DFT results

Task: estimate the PBEsol result for V2WMoTe8 [Pmm2] (-1.5% biaxial strain in the (010) plane).
Answer: theoretical band gap 0.00 eV

Q: What does PBE0 give for LiRuN [P6₃mc] ((0001) in-plane biaxial strain of +2.4%, no out-of-plane cell relaxation)?
A: The theoretical band gap is 1.33 eV.

Q: What does GW (G0W0@PBE) give for rubidium hexafluoroarsenate [R3̄] (external pressure of 3 GPa)?
A: The theoretical band gap is 9.83 eV.

Task: estimate the PBE result for a nanosheet of manganese difluoride (remark: doubtful).
Answer: theoretical band gap 2.34 eV

Q: What does PBE0@PBE give for Lu₂AsPO₈ [I4̄m2] (+1.6% biaxial strain parallel to (100))?
A: The theoretical band gap is 6.87 eV.

Q: What does PBEsol give for ordered Ge₀.₃₇₅Si₀.₆₂₅ [Cmm2] (-0.8% axial strain in the [010] direction)?
A: The theoretical band gap is 0.24 eV.

Task: estimate the PBEsol result for InScO₃ [R32].
Answer: theoretical band gap 2.84 eV

Task: estimate the r²SCAN result for argutite (germania).
Answer: theoretical band gap 2.48 eV
Experiment gives GeO2 (P42/mnm) a band gap of 4.68 eV (rutile).

Q: What does GW (G0W0@PBE) give for A-type lanthana (-3% biaxial strain parallel to (0001)) (remark: doubtful: the step to a band edge, which was taken from another method's bands, may not hold here)?
A: The theoretical band gap is 5.35 eV.
In the lab, unstrained La2O3 (P-3m1) shows a band gap of 5.5 eV (optical edge).

Task: estimate the optB88-vdW result for Zr₄Al₂CO [P312].
Answer: theoretical band gap 0.00 eV

Q: What does r2SCAN+SOC give for Zr₄WSi₅ [R3̄m]?
A: The theoretical band gap is 0.00 eV.

Q: What does PBEsol give for CdSn₂SSe₂ [P3m1] (cell parameters taken from PbSn₂SSe₂)?
A: The theoretical band gap is 0.24 eV.

Q: What does PBE give for ordered Cd₀.₅Zn₀.₅O [Pmc2₁] ((010) in-plane biaxial strain of +2.25%, no out-of-plane cell relaxation) (remark: doubtful: so small a gap may close between the k-points)?
A: The theoretical band gap is 0.07 eV.

Task: estimate the PBE+SOC result for TaW₃Si₃Ge [Pmm2].
Answer: theoretical band gap 0.00 eV

Task: estimate the MS2 result for NbFeB [P6̄2m].
Answer: theoretical band gap 0.00 eV

Task: estimate the LDA result for InAlNSb [P3m1] (+1% axial strain in the [0001] direction).
Answer: theoretical band gap 0.00 eV

Task: estimate the PBEsol result for MoRe₃ [Pmm2].
Answer: theoretical band gap 0.00 eV

Q: What does rSCAN give for Ca3AsSb [Pm-3m]?
A: The theoretical band gap is 0.88 eV.

Task: estimate the LDA result for titanium monoxide [P6̄m2].
Answer: theoretical band gap 0.00 eV

Q: What does HSE06 give for SrSc₂ZrO₆ [R32]?
A: The theoretical band gap is 4.65 eV.

Task: estimate the HSE06@PBE result for CsLaMoO₅ [P4/nmm] (external pressure of 9 GPa).
Answer: theoretical band gap 4.93 eV

Q: What does PBEsol give for α′-gallium sesquisulfide [Cc]?
A: The theoretical band gap is 1.76 eV.
Experiment gives it a band gap of 3.2 eV.

Q: What does HSE06 give for magnesium metastannate [R3m] (-2% biaxial strain parallel to (0001))?
A: The theoretical band gap is 1.26 eV.
In experiments on MgSnO3 (phase not stated), the optical gap is 3.38 eV (film, direct allowed, spray-deposited from 1:1 Mg:Sn solution, annealed at 500 C, Tauc plot).

Task: estimate the vdW-DF-cx result for Sr₂TiSnO₆ [P4/mmm] (external pressure of 2.5 GPa) (remark: doubtful: the k-points may have missed a band edge, or a crossing of bands).
Answer: theoretical band gap 2.99 eV